Calculated properties

HSE06 run on rocksalt CaO [Fm-3m, no. 225], (110) plane strained biaxially by -2.4% finished: average volume per atom = 13 A^3/atom; vs measured: unstrained CaO (Fm-3m): volume 13.92 Å³/atom (300 K, diffraction)
r2SCAN run on FeIr2Al4 [P42/mmc] finished: average volume per atom = 14 A^3/atom
HSE06+D3 run on C13H10N4Se5 [C2, no. 5] (remark: doubtful: the cells may differ in a second way, such as a distortion that only some of them made, so their differences needn't come from the stated change) finished: average volume per atom = 13 A^3/atom
PBEsol run on Ag2Li2TiS4 [Aem2] finished: average volume per atom = 20 A^3/atom
r2SCAN+rVV10 run on Zr3TiO8 [P-43m], at 7.5 GPa finished: average volume per atom = 11 A^3/atom
r2SCAN run on ordered Hg0.2Zn0.8S0.4Te0.6 [R3m, no. 160], (0001) plane strained biaxially by -0.5% finished: average volume per atom = 26 A^3/atom
PBEsol run on Sn2YN3 [I4/mmm, no. 139] finished: average volume per atom = 14 A^3/atom
PBEsol run on ordered InAs0.5Sb0.5 [P1, no. 1] finished: average volume per atom = 31 A^3/atom